Simulation summary

Formula  Space group  Case  experiment  Theory  Remark  Result
HfCr  P-6m2  -  -  LAK  -  net magnetization 1.2 μ_B/atom
WTiV2Si4  Pmm2  biaxially strained by -2.25% in the (100) plane  -  MACE-MPA-0 (machine-learned potential)  -  volume 14 Å^3/atom
In2TeSe  R3m  -  -  DFT-LDA  without LO-TO splitting  ω_max(Γ) 214 1/cm
Na6CS  Pmmm  under 3 GPa  -  DFT (PBEsol)  -  lattice parameter a 4.644 Å; unit-cell parameter b 5.010 Å; cell length c 8.040 Å; ρ 1.616 g cm⁻³; average nearest-neighbor distance ⟨d_NN⟩ 2.489 Å; minimum distance from Na to its nearest neighbors 2.433 Å
ordered In0.5Al0.5Sb  P-4m2  -2.25% biaxial strain parallel to (001), zero out-of-plane strain  -  DFT (PBEsol)  without LO-TO splitting  ω_max(Γ) 326 1/cm
CsCl-type LiMg  -  -  -  WC  -  computed band gap E_g 0.0 eV
ordered Ta0.25Nb0.75Se2  P2/m  -  -  SevenNet-l3i5 (machine-learned potential)  -  ΔH_f -0.6 eV atom⁻¹
SnGe3Se4  Pm  -  -  rev-vdW-DF2  -  direction-averaged hole mass m_h (harmonic mean) 0.351 m_0
dhcp La  P63/mmc  started as P63/mmc  -  DFT-LDA  doubtful  mean Fermi speed 2.800 10⁵ m/s
GaAl2Sb3  Imm2  +2% uniaxial strain along [010], other dimensions held  -  DFT (PBE)  -  effective mass of electrons 0.04 m_0
BeCd2MgSe4  Pmm2  -  -  HSE06@PBE  -  computed band gap E_g 2.4 eV
ordered WSe1.5Te0.5  Pmm2  -  -  optB88-vdW  doubtful: it includes the strain energy of another functional's geometry  total energy with respect to the Pmn21-ordered phase -0.679 meV per atom
InGaAl2O6  R3  -  -  DFT (r2SCAN)  -  effective mass of electrons 0.33 m_0
ZnSiO3  Ibam  biaxially strained by +1% in the (100) plane  unstrained ZnSiO3 (C2/c): volume 11.05 Å³/atom (diffraction)  MACE-MPA-0 (machine-learned potential)  -  volume 15 Å^3/atom
Be  P63/mmc  -  volume 8.11 Å³/atom (diffraction)  DFT (PBEsol)  -  volume 8 Å^3/atom
24R-SiC  R3m  uniaxial strain ε = +0.75% along [11-20]  unstrained SiC (3C, F-43m): smallest direct gap 6.0 eV (298 K)  DFT-LDA  -  computed direct band gap 2.835 eV